compound, space group, system, method, theoretical minimum vertical band gap [eV], expt.
ordered Ge0.8Si0.2, #12, (100) in-plane biaxial strain of -0.8%, DFT (PBE), 0.339, "Ge0.8Si0.2 (hexagonal (lonsdaleite, 2H) random alloy, P63/mmc): band gap = 0.57 eV (nanostructure, 4 K, photoluminescence)"
Al3P2As, #156, "-3.6% biaxial strain parallel to (0001), zero out-of-plane strain", DFT (PBEsol), 2.181, -